With LDA, we obtain for rock-salt LiBr (space group Fm-3m) an electronic permittivity of 3.69. Measurements on it find an electronic permittivity of 3.2 (table mostly at 300 K).
With r2SCAN, we obtain for zinc-blende boron monophosphide an electronic permittivity of 8.73. Measurements on it find an electronic permittivity of 8.2 (zinc-blende).
Calculations on Er-211 (space group #62) with revPBE+D3 yield an electronic permittivity of 6.35.
Calculations on 3R-copper(I) aluminate with RPBE yield an electronic permittivity of 5.51. Measurements on CuAlO2 (R-3m) find an electronic permittivity of 3.6 (single crystal, along c, refractive index from interference fringes).
Calculations on cubic cadmium(II) telluride with RPBE yield an electronic permittivity of 8.81. As measured, CdTe (F-43m) has an electronic permittivity of 7.21.
Calculations on ZrSiO4 (space group I41/amd) (on the r2SCAN structure) with HSE06 (remark: on the structure from r²SCAN) yield an electronic permittivity of 3.69. Experiment gives it an electronic permittivity of 3.84 (zircon, above 10^12 Hz).
With B3LYP, we obtain for calcium tantalum gallium silicate (space group #150) an electronic permittivity of 3.13.
Calculations on halite (common salt) (on the r2SCAN structure) with r2SCAN with independent particles and r2SCAN's gap yield an electronic permittivity of 2.59. As measured, it has an electronic permittivity of 2.25 (cubic).